Calculated properties

Compound  Symmetry  Case  Method  Result  experiment
perovskite TaKO₃  -  uniaxial [110] strain of +0.5%  HSE06 hybrid DFT  computed band gap 3.48 eV  unstrained TaKO3 (Pm-3m): band gap = 3.5 eV (powder, diffuse reflectance)
SnBaS₃  C2/m, No. 12  -  HSEsol  computed band gap 1.51 eV  -
PtMo₃GeSi₃  P4mm, No. 99  with the lattice vectors of Ru₃PtGeSi₃  r²SCAN+SOC  density of states within about 0.2 eV of the Fermi level 0.670 states/eV per atom  -
Ta2NbW3  P4/mmm  -  DFT-LDA  computed band gap 0.00 eV  -